First-principles data

| Crystal | Space group | System | Functional | Remark | Result | experiment |
|---|---|---|---|---|---|---|
| orthorhombic silicon disulfide | - | Ir_Si defect, site fraction 1/16 | MS-B86bl | - | calculated energy separation between the highest filled and lowest empty states 0.540 eV | - |
| Ti₂NbCN₂ | I4/mmm, no. 139 | V_Ti× defect, 30-atom cell, chemical potentials of the pure elements | OFR2 | doubtful: it includes the strain energy of another functional's geometry | E_form 3.3 eV | - |
| rutile hafnium oxide(001) surface | P4₂/mnm, no. 136 | 9.6 Å thick | r²SCAN | - | mean NN distance 1.967 angstrom; slab thickness between the outermost nuclei 8.085 angstrom; minimum nearest-neighbour distance 1.923 angstrom | - |
| MoMn₂Al(110) surface | P4/mmm, no. 123 | 6.2 Å thick | vdW-DF-C09 | doubtful | E_vac − EF 4.6 eV | - |
| LaGa₄Al(110) surface | Cmcm, no. 63 | 8.6 Å thick | SG4 | doubtful | density of states within about 0.2 eV of the Fermi energy 0.300 states/eV per atom | - |
| Cs₂Hg₃Ge₂S₈(110) surface | P1̄, no. 2 | 8.0 Å thick | HSE | - | calculated smallest direct gap 2.939 eV | - |
| PtTeSe4 | P-1 | sheet, 1 layer | r²SCAN+D3(BJ) | - | ionization potential (IP) 5.2 eV | - |
| RuCu₄Ni₄ | I4/mmm, no. 139 | - | PBEsol+DMFT | - | long-time d-shell moment in the paramagnet (maximum over sites) 0.666 μB; max. d-shell μ_inst 1.588 μB; effective mass enhancement 1.864 | - |
| Zr3CoNi2Al3 | P-62m | (10-10) surface, 5.9 Å film | r²SCAN+rVV10 | - | density of states within about 0.2 eV of the Fermi energy 0.841 states/eV per atom | - |
| Zr5TeS3 | Cm | - | PET-OMat-S (machine-learned potential) | - | E_form -1.2 eV/atom | - |
| ordered Hf₀.₅Ti₀.₅GeO₄ | Cm, no. 8 | F_O defect (site 4 of 8), site fraction 1/24 | HSE | - | substitutional energy -0.2 eV | - |
| chalcopyrite magnesium silicon arsenide | I4̄2d, no. 122 | Cu_Mg defect, site fraction 1/16 | GGA-PBEsol | doubtful: the moment doesn't fit the electron count, so bands are partly filled on this k-mesh | calculated maximum gap around the Fermi energy 0.858 eV; calculated energy separation between the highest filled and lowest empty states 0.000 eV | undoped MgSiAs2 (I-42d): band gap 1.83 eV |
| Hf6C3N2O | C2/m | - | GGA-PBEsol | - | atomic volume 12 Å3/atom | - |
| MnP-type palladium monogermanide | - | - | SOGGA | - | density of states within about 0.2 eV of the Fermi energy 0.269 states/eV per atom | - |
| YPt₂GaGe(100) surface | P4/nmm, no. 129 | 6.2 Å thick | SevenNet-l3i5 (machine-learned potential) | - | surface formation energy 1.0 J m⁻² | - |
| Li4Ge2S3O3 | P1 | - | PBEsol0 | - | calculated E_gap 1.9 eV | - |